Computed values

Q: What does PBEsol give for Ca3PbS (space group #221) (external pressure of 1 GPa) (remark: doubtful: differences from other cells or methods may come from unequal k-meshes, smearings or other settings)?
A: The longitudinal acoustic velocity (polycrystalline average) is 4.511 km s⁻¹, the transverse sound velocity v_t of the polycrystalline aggregate is 2.700 km s⁻¹ and the Debye temperature Θ_D from the average sound velocity is 290.8 K.

Task: estimate the PBE result for CsCl-type SiRu (space group Pm-3m).
Answer: longitudinal acoustic velocity (polycrystalline average) 6.852 km s⁻¹, transverse sound velocity v_t of the polycrystalline aggregate 3.562 km s⁻¹ and Debye temperature Θ_D from the average sound velocity 509.4 K

Task: estimate the PBE result for dibarium silicide (space group #225).
Answer: longitudinal acoustic velocity (polycrystalline average) 3.055 km s⁻¹, transverse sound velocity v_t of the polycrystalline aggregate 1.707 km s⁻¹ and Debye temperature Θ_D from the average sound velocity 162.2 K

Q: What does PET-OMAD-S (machine-learned potential) give for LiRhAl2 (space group Fm-3m) (on the lattice of LiRhGa2)?
A: The longitudinal acoustic velocity (polycrystalline average) is 6.086 km s⁻¹, the transverse sound velocity v_t of the polycrystalline aggregate is 3.296 km s⁻¹ and the Debye temperature Θ_D from the average sound velocity is 461.2 K.

Task: estimate the PBE result for 2H-SiC (space group P63mc).
Answer: longitudinal acoustic velocity (polycrystalline average) 12.03 km s⁻¹, transverse sound velocity v_t of the polycrystalline aggregate 7.622 km s⁻¹ and Debye temperature Θ_D from the average sound velocity 1140 K
Experiment gives SiC (3C, F-43m) a Debye temperature of 1200 K. Experiment gives SiC (phase not stated) a longitudinal speed of sound of 11.99 km/s (ceramic, armour-grade tile, density 3.152 g/cm3, ultrasonic) and a transverse speed of sound of 7.57 km/s (typical polycrystalline ceramic, density 3.16 g/cm3).

Q: What does PET-MAD-S 1.6 (machine-learned potential) give for rock-salt TiN (space group Fm-3m)?
A: The longitudinal acoustic velocity (polycrystalline average) is 9.208 km s⁻¹, the transverse sound velocity v_t of the polycrystalline aggregate is 5.334 km s⁻¹ and the Debye temperature Θ_D from the average sound velocity is 831.1 K.
As measured, it has a longitudinal speed of sound of 9.4 km/s (Brillouin scattering), a transverse speed of sound of 5.72 km/s (Brillouin scattering) and a Debye temperature of 650 K.

Q: What does PET-OMAD-S (machine-learned potential) give for titanium phosphide (space group #225)?
A: The longitudinal acoustic velocity (polycrystalline average) is 7.496 km s⁻¹, the transverse sound velocity v_t of the polycrystalline aggregate is 4.152 km s⁻¹ and the Debye temperature Θ_D from the average sound velocity is 558.8 K.

Q: What does MACE-MPA-0 (machine-learned potential) give for Ba2ZrPbO6 (space group #225)?
A: The longitudinal acoustic velocity (polycrystalline average) is 5.597 km s⁻¹, the transverse sound velocity v_t of the polycrystalline aggregate is 3.091 km s⁻¹ and the Debye temperature Θ_D from the average sound velocity is 407.7 K.

Task: estimate the EAM (force field) result for face-centered cubic palladium.
Answer: longitudinal acoustic velocity (polycrystalline average) 4.658 km s⁻¹, transverse sound velocity v_t of the polycrystalline aggregate 2.028 km s⁻¹ and Debye temperature Θ_D from the average sound velocity 278.2 K
Experimentally, it has a longitudinal speed of sound of 4.68 km/s, a transverse speed of sound of 2.005 km/s (cubic, 0 K) and a Debye temperature of 275 K (fcc, 298 K, calorimetric).

Q: What does PBE give for antifluorite magnesium stannide (remark: doubtful)?
A: The longitudinal acoustic velocity (polycrystalline average) is 4.743 km s⁻¹, the transverse sound velocity v_t of the polycrystalline aggregate is 2.867 km s⁻¹ and the Debye temperature Θ_D from the average sound velocity is 316.1 K.
In experiments on Mg2Sn (Fm-3m), the Debye temperature is 340 K (from elastic constants, from measured elastic constants).

Task: estimate the SevenNet-0 (machine-learned potential) result for HfCoSi (space group #216).
Answer: longitudinal acoustic velocity (polycrystalline average) 5.148 km s⁻¹, transverse sound velocity v_t of the polycrystalline aggregate 2.488 km s⁻¹ and Debye temperature Θ_D from the average sound velocity 330.1 K

Q: What does PBEsol give for Al4P2AsSb (space group #25)?
A: The longitudinal acoustic velocity (polycrystalline average) is 6.149 km s⁻¹, the transverse sound velocity v_t of the polycrystalline aggregate is 3.433 km s⁻¹ and the Debye temperature Θ_D from the average sound velocity is 399.8 K.

Task: estimate the SevenNet-0 (machine-learned potential) result for calcium fluoride (space group #225).
Answer: longitudinal acoustic velocity (polycrystalline average) 6.242 km s⁻¹, transverse sound velocity v_t of the polycrystalline aggregate 3.355 km s⁻¹ and Debye temperature Θ_D from the average sound velocity 462.7 K
In experiments on it, the longitudinal speed of sound is 6800 m/s, the transverse speed of sound is 3.664 km/s (fluorite, 298 K, Hill average of single-crystal constants, pulse ultrasonic) and the Debye temperature is 474 K (fluorite, calorimetric).

Task: estimate the AM05 result for SrLa (space group #187).
Answer: longitudinal acoustic velocity (polycrystalline average) 2.834 km s⁻¹, transverse sound velocity v_t of the polycrystalline aggregate 1.513 km s⁻¹ and Debye temperature Θ_D from the average sound velocity 144.8 K

Q: What does MACE-MPA-0 (machine-learned potential) give for CsCl-type SiCo (space group Pm-3m) (remark: doubtful: the cell is unstable against strain in DFT)?
A: The longitudinal acoustic velocity (polycrystalline average) is 7.093 km s⁻¹, the transverse sound velocity v_t of the polycrystalline aggregate is 3.043 km s⁻¹ and the Debye temperature Θ_D from the average sound velocity is 469.0 K.
In experiments on SiCo (P213), the Debye temperature is 510 K (calorimetric).

Q: What does PBE+D3 give for Al3PAs2 (space group #44)?
A: The longitudinal acoustic velocity (polycrystalline average) is 6.405 km s⁻¹, the transverse sound velocity v_t of the polycrystalline aggregate is 3.637 km s⁻¹ and the Debye temperature Θ_D from the average sound velocity is 426.7 K.

Q: What does PBE give for Al4AsPSb2 (space group #6)?
A: The longitudinal acoustic velocity (polycrystalline average) is 5.387 km s⁻¹, the transverse sound velocity v_t of the polycrystalline aggregate is 3.088 km s⁻¹ and the Debye temperature Θ_D from the average sound velocity is 345.2 K.

Task: estimate the LDA result for RbF (space group Fm-3m).
Answer: longitudinal acoustic velocity (polycrystalline average) 3.772 km s⁻¹, transverse sound velocity v_t of the polycrystalline aggregate 1.973 km s⁻¹ and Debye temperature Θ_D from the average sound velocity 240.6 K
When it is measured, the longitudinal speed of sound is 3.416 km/s (rock salt, 295 K, Hill average of single-crystal constants, ultrasonic pulse), the transverse speed of sound is 1.82 km/s (rock salt, polycrystal) and the Debye temperature is 228 K.

Task: estimate the GFN1-xTB (tight binding) result for Cu (space group Fm-3m).
Answer: longitudinal acoustic velocity (polycrystalline average) 3.537 km s⁻¹, transverse sound velocity v_t of the polycrystalline aggregate 1.487 km s⁻¹ and Debye temperature Θ_D from the average sound velocity 207.9 K
As measured, it has a longitudinal speed of sound of 4600 m/s (293 K), a transverse speed of sound of 2.25 km/s (torsion wave in bar) and a Debye temperature of 343 K (fcc).

Q: What does LDA give for B1 lead sulfide?
A: The longitudinal acoustic velocity (polycrystalline average) is 3.773 km s⁻¹, the transverse sound velocity v_t of the polycrystalline aggregate is 2.153 km s⁻¹ and the Debye temperature Θ_D from the average sound velocity is 245.2 K.
Measurements on it find a longitudinal speed of sound of 3460 m/s (NaCl type), a transverse speed of sound of 1910 m/s (NaCl type) and a Debye temperature of 227 K (200 K, calorimetric).

Task: estimate the PET-OMat-S (machine-learned potential) result for Hf3ZrN4 (space group Pm-3m).
Answer: longitudinal acoustic velocity (polycrystalline average) 5.976 km s⁻¹, transverse sound velocity v_t of the polycrystalline aggregate 3.333 km s⁻¹ and Debye temperature Θ_D from the average sound velocity 485.8 K

Task: estimate the PET-OMat-S (machine-learned potential) result for L12 MnNi3 (space group #221).
Answer: longitudinal acoustic velocity (polycrystalline average) 5.917 km s⁻¹, transverse sound velocity v_t of the polycrystalline aggregate 3.257 km s⁻¹ and Debye temperature Θ_D from the average sound velocity 482.4 K

Task: estimate the PBE result for MnPtAs (space group #216).
Answer: longitudinal acoustic velocity (polycrystalline average) 3.818 km s⁻¹, transverse sound velocity v_t of the polycrystalline aggregate 1.343 km s⁻¹ and Debye temperature Θ_D from the average sound velocity 173.1 K

Task: estimate the PET-OMAD-S (machine-learned potential) result for vanadium nitride (space group #225) (external pressure of 9 GPa).
Answer: longitudinal acoustic velocity (polycrystalline average) 9.207 km s⁻¹, transverse sound velocity v_t of the polycrystalline aggregate 4.907 km s⁻¹ and Debye temperature Θ_D from the average sound velocity 809.0 K
Experimentally, VN (Fm-3m) at ambient pressure has a Debye temperature of 420 K (calorimetric).